Simulation summary

Task: estimate the r2SCAN+rVV10 result for a film of AuSn(10-10) on Ru(10-10).
Answer: work of separation 3.14 J/m², shortest distance across 2.69 Å and contact potential -0.547 eV

Q: What does r2SCAN+rVV10 give for a film of InGaN2(100) [wurtzite (11-20)] on LaSF(001)?
A: The work of separation is 1.97 J/m², the shortest distance across is 2.32 Å and the interface dipole is 0.0728 eV.

Task: estimate the r2SCAN+rVV10 result for R3m NiS(10-11) on Cmcm Ta3N5(110).
Answer: shortest distance across 1.70 Å and interface dipole 0.984 eV

Task: estimate the r2SCAN+rVV10 result for a film of CdZnTe2(100) [zincblende (110)] on Sb2Te3(0001).
Answer: work of separation 0.201 J/m², shortest distance across 3.26 Å and interface dipole 0.161 eV

Q: What does r2SCAN give for alpha-vanadium hemicarbide?
A: The volume is 10.8 Å³/atom.
As measured, it has a volume of 10.99 Å³/atom (diffraction).

Q: What does r2SCAN+rVV10 with HSE06 band edges give for the MgAl2O4(100)/BaMoO4(001) heterointerface?
A: The valence offset (film less substrate) is 0.557 eV and the conduction offset (film less substrate) is 2.30 eV.

Q: What does r2SCAN+rVV10 give for a film of Ba2ZrS4(001) on AlInAs2(112) [zincblende (110)]?
A: The work of separation is 0.533 J/m², the shortest distance across is 2.25 Å and the interface dipole is -1.53 eV.

Q: What does HSE06 with r2SCAN's spin-orbit shift give for a WSi2N4/MoSi2N4 van der Waals heterostructure?
A: The calculated lower sheet's gap is 2.40 eV and the calculated upper sheet's gap is 2.73 eV.

Task: estimate the r2SCAN+rVV10 result for Im-3m Li(110) on Pm-3m CoAl(111), fit 4.
Answer: work of separation 2.47 J/m², shortest distance across 2.38 Å and contact potential -1.23 eV

Q: What does r2SCAN+rVV10 give for a GeSe/GaTe van der Waals heterostructure?
A: The binding energy is 16.9 meV/Å², the spacing is 3.49 Å and the interface dipole is 0.116 eV.

Q: What does HSE06 + SOC give for a GaSb/InAs0.5Sb0.5 heterostructure, coherently strained to (001)-oriented GaSb?
A: The electron barrier from the first layer into the second is -0.601 eV, the hole barrier from the first layer into the second is 0.0864 eV, the calculated first layer's gap is 0.589 eV and the calculated second layer's gap is 0.0744 eV.

Q: What does r2SCAN+rVV10 give for a film of Ca3BiN(110) on SrF2(110)?
A: The work of separation is 0.823 J/m², the shortest distance across is 2.19 Å and the interface dipole is 0.867 eV.

Q: What does r2SCAN with HSE06 band edges give for the Mo3Si/InAlAs2(110) metal-semiconductor junction (remark: this method failed a lab check: a barrier's change between two contacts on one III–V crystal; this method failed a lab check: a barrier's change between two nitrides or other such compounds on Si or Ge)?
A: The electron barrier is 0.461 eV and the hole barrier is 0.899 eV.

Task: estimate the r2SCAN+rVV10 with HSE06 band edges result for VN(100) on an AgLaOS(001) substrate (remark: this method failed a lab check: a barrier's change between two metals on one substrate).
Answer: electron barrier 1.76 eV and hole barrier 0.638 eV

Q: What does r2SCAN+rVV10 give for a film of MgAu(110) on YZn(100)?
A: The work of separation is 2.24 J/m², the shortest distance across is 2.89 Å and the contact potential is 1.02 eV.

Q: What does r2SCAN+rVV10 give for a film of Mg(0001) on InP(111)A, coincidence cell 2 (remark: this method failed a lab check: work of separation)?
A: The work of separation is 1.30 J/m².

Task: estimate the r2SCAN result for a-HfO2 with a Fe3Sn metal gate (remark: a learned potential made the glass; this method failed a lab check: effective work function on HfO₂).
Answer: effective work function 4.42 eV

Q: What does r2SCAN+rVV10 give for a film of BaAu2P4(001) on In2Ge2O7(111)?
A: The shortest distance across is 1.60 Å.

Task: estimate the r2SCAN+rVV10 result for a film of YMg(110) on YAlO3(001).
Answer: shortest distance across 2.14 Å and interface dipole 0.841 eV

Q: What does r2SCAN+rVV10 give for a film of Bi(0001) on Mg4Ta2O9(0001) (remark: this method failed a lab check: work of separation)?
A: The work of separation is 0.371 J/m².

Q: What does HSE06 + SOC give for an In0.1875Ga0.8125As0.1875P0.8125/Al0.25Ga0.75P0.5Sb0.5 heterostructure, coherently strained to (001)-oriented GaAs?
A: The electron barrier from the first layer into the second is 0.00360 eV, the hole barrier from the first layer into the second is -0.597 eV, the calculated first layer's gap is 1.87 eV and the calculated second layer's gap is 1.27 eV.

Task: estimate the r2SCAN+rVV10 with HSE06 band edges result for Pm-3m MgAu(110) on R-3m KNdTe2(10-14) (remark: this method failed a lab check: a barrier's change between two metals on one substrate; 4f levels left out).
Answer: electron barrier 0.526 eV and hole barrier 1.06 eV

Task: estimate the r2SCAN+rVV10 result for a film of Zn3P2(100) on Si(100), coincidence cell 2.
Answer: work of separation 1.63 J/m², shortest distance across 2.30 Å and interface dipole 0.0963 eV

Q: What does r2SCAN+rVV10 with HSE06 band edges give for TiAlN2(001) [rock salt (100)] on a ScAuSn(110) substrate, coincidence cell 2 (remark: this method failed a lab check: a barrier's change between two metals on one substrate)?
A: The electron barrier is 0.334 eV and the hole barrier is -0.179 eV.